lanthanum cobalt copper carbide LaCo₃CuC (P6/mmm), phosphorus substituting for carbon (P_{C}), sublattice concentration 1/6 by GGA-PBEsol => substitution energy -0.99 eV
Hf-Ru-Ga compound HfRuGa (P-62m), (10-10) facet, thickness t = 6.1 Å by TASK => calculated electronic band gap 0.00 eV
lanthanum tantalum silicide LaTaSi₃, (11-20)-oriented slab, thickness ≈ 9 Å, indices referred to the ordered cell, Ge substituted for the outermost Si by rev-vdW-DF2 => work function 4.37 eV
Ca3V2O8 (C2/m), Sn substituting for Ca (site 2 of 2), 1 in 12 by HSE => substitution energy 4.81 eV
zirconium nickel germanide Zr₄NiGe (I422) by PET-OMat-S (machine-learned potential) => E_form -0.48 eV/atom
cesium rubidium copper fluoride CsRbCu₂F₆ (I422) by GGA-PBEsol => E_form -2.06 eV/atom
Zr5In3 (P63/mcm), neutral In-on-Zr antisite (8-fold site), 32-atom cell by r²SCAN => average outward movement of the atoms coordinating the defect site 0.016 Å, maximum displacement of a host atom from its unrelaxed position 0.031 Å
cobalt aluminum silicide Co₂AlSi (Fm-3m), (110) facet, thickness t = 7.9 Å by DFT-LDA (remark: doubtful: it includes the strain energy of another functional's geometry) => surface energy σ 1.86 J/m2
Hf2PtAu, (001) film, about 13 Å thick (on the ordered crystal's own axes), with Zr for the outermost Hf by GGA-PBEsol => density of states N(E) averaged over approximately EF ± 0.2 eV 0.755 states/eV per atom
Mg-Pt-Pd compound Mg₃PtPd (Cmcm), (110) facet, thickness t = 8.8 Å by GGA-PBEsol => calculated electronic band gap 0.00 eV
cristobalite-like GeSe2 (I-42d), Mg substituting for Ge, 10% Mg by GGA-PBEsol (remark: doubtful: the moment doesn't fit the electron count, so bands are partly filled on this k-mesh) => net spin magnetization integrated over the cell 1.19 μ_B, highest spin moment of any atom 0.093 μ_B
CdHg₂SeTe₂ (Imm2) by GGA-PBEsol => Hill shear modulus 14.10 GPa, polycrystalline Young's modulus (Hill) 38.28 GPa, ν_VRH 0.357, polycrystalline longitudinal sound velocity 2.959 km/s, speed of sound (shear waves, polycrystal) 1.395 km/s, ΘD (elastic) 146.7 K
Mg-Y compound Mg₃Y₂ (P4/mmm), neutral magnesium vacancy (V_{Mg}) (site 4 of 4), 40-atom supercell, Y-rich conditions by r²SCAN => E_form 1.54 eV
L12 PdCu₃, cobalt substituting for palladium (Co_{Pd}), sublattice concentration 1/8 by HSE (remark: doubtful: it includes the strain energy of another functional's geometry) => substitution energy 0.65 eV
lithium niobium tungsten oxide LiNbWO₆ (P-42₁m), (100) facet, thickness t = 7.0 Å by HSE => calculated Eg (direct) 4.260 eV
chromium platinum phosphide CrPt₅P (P4/mmm), neutral chromium vacancy (V_{Cr}), periodic cell with 28 atoms by GGA-PBEsol => density of states N(E) averaged over approximately EF ± 0.4 eV 0.728 states/eV per atom, spin polarization near the Fermi level 58.27 %, net spin magnetization integrated over the cell 8.008 μ_B, highest spin moment of any atom 2.756 μ_B
Al₃BAs₄ (Cm) by HSE => calculated electronic band gap 1.54 eV
In₈Te₃Se₃S₂ (Pm), neutral indium-on-tellurium antisite (In_{Te}) (site 2 of 3), 32-atom host supercell, chemical potentials taken from the elemental phases by BEEF-vdW (remark: doubtful: it includes the strain energy of another functional's geometry) => E_form 2.04 eV
Hf-Pt-Ga compound HfPt₆Ga (P4/mmm) by LDA (VWN) => density of states N(E) averaged over approximately EF ± 0.4 eV 0.490 states/eV per atom
HfTi2Zn3 (P4/mmm) by HSE (remark: doubtful: it includes the strain energy of another functional's geometry) => E_form -0.17 eV/atom
cubic perovskite strontium ferrate(IV) by r²SCAN => density of states N(E) averaged over approximately EF ± 0.4 eV 0.163 states/eV per atom, spin polarization near the Fermi level 11.45 %, highest spin moment of any atom 3.294 μ_B [observed: ordered moment = 2.96 μB (cubic perovskite, single crystal, for Fe, 2 K, single-crystal neutron diffraction)]
rock-salt indium(II) telluride, tantalum substituting for indium (Ta_{In}), sublattice concentration 1/16 by r²SCAN => density of states N(E) averaged over approximately EF ± 0.4 eV 0.417 states/eV per atom
In3Al3N2As4 (P3m1), neutral In vacancy (next to 4 As), 36-atom cell, from the pure elements by r²SCAN => E_form 2.05 eV
AuAsO₄ (I-4), (100) facet, thickness t = 12.1 Å by PBEsol+D3(BJ) => ionization energy 7.75 eV
thallium iron sulfide TlFeS₂ (C2/m) by PBEsol+DMFT (remark: not the ground state) => highest long-lived on-site d-electron moment in the paramagnetic (PM) phase 0.697 μ_B, maximum equal-time d-shell moment 1.950 μ_B, m*/m_band 1.655
yttrium scandium telluride YSc₂Te₄, (001)-oriented slab, thickness ≈ 13 Å, indices referred to the ordered cell, S substituted for the outermost Te by r²SCAN => work function 4.34 eV
Ti3Se4 (P63/m), W substituting for Ti, 1 in 12 by GFN1-xTB (tight binding) => density of states N(E) averaged over approximately EF ± 0.4 eV 2.525 states/eV per atom
Cs₂SnCl₄Br₂ (I4/mmm), tellurium substituting for chlorine (Te_{Cl}), sublattice concentration 1/16 by r²SCAN => net spin magnetization integrated over the cell 1 μ_B, highest spin moment of any atom 0.535 μ_B
Ca-Fe-Ni compound CaFe₂Ni₃ (P6/mmm), sodium substituting for calcium (Na_{Ca}), sublattice concentration 1/6 by PBEsol+DMFT => highest long-lived on-site d-electron moment in the paramagnetic (PM) phase 2.460 μ_B, maximum equal-time d-shell moment 2.672 μ_B
Zr-Ru compound Zr₄Ru (I4/m), neutral zirconium vacancy (V_{Zr}), 25-atom supercell, Ru-rich conditions by PET-OMat-S (machine-learned potential) => E_form 2.03 eV
lanthanum lead sulfide La₅Pb₃S (P6₃/mcm), neutral hydrogen interstitial (Hᵢ), periodic cell with 36 atoms by GGA-PBEsol => density of states N(E) averaged over approximately EF ± 0.4 eV 0.747 states/eV per atom
Er-Pd-Ga compound ErPdGa (Pnma), (001) facet, thickness t = 3.8 Å by GGA-PBEsol => magnetic moment 0.81 Bohr magnetons per atom